First-principles data

With PET-OMat-S (machine-learned potential), we obtain for the (110) surface of Ta3NbC (space group C2/m) (9.4 Å film) a surface energy of 2.8 J/m2.
Calculations on a (10-10) film of Nb2Co3Sn (about 9 Å thick (on the ordered crystal's own axes), with Ni for the outermost Co) with HSE06 yield a computed band gap of 0.0 eV.
Calculations on monoclinic MnPt5 intermetallic (space group C2/m) with r2SCAN+rVV10 (remark: not the ground state) yield a computed band gap of 0.0 eV.
With r2SCAN, we obtain for a neutral O interstitial in tetragonal ZrRu2Sn intermetallic (space group P4/mmm) (32-atom host supercell) a computed gap between filled and empty levels of 0.000 eV.
With HSEsol, we obtain for the (100) surface of monoclinic Pd5Sn intermetallic (space group C2/m) (12.4-Å-thick slab) a density of states within about 0.2 eV of the Fermi level of 0.374 states/eV per atom.
Calculations on a slab cut parallel to the (100) plane of BaPdInSn2 intermetallic (film thickness ~10 Å, plane indexed on the ordered lattice, Al replacing the outermost In atoms) with HSE12s+SOC yield a work function of 3.7 eV.
Calculations on triclinic Ba2LaRuO6 (barium lanthanum ruthenium oxide) (space group P-1) with r2SCAN+D3(BJ)-ATM (remark: not the ground state) yield a largest spin moment on one atom of 1.816 μB. Measurements on Ba2LaRuO6 (P-1) find an ordered moment of 1.96 μB (powder, for Ru, neutron diffraction).
With r2SCAN+SOC, we obtain for rhombohedral Ga3B2NP4(11-20) surface (space group R3m) (6.9-Å-thick slab) (remark: doubtful: it includes the strain energy of another functional's geometry) a surface energy of 0.8 J/m2.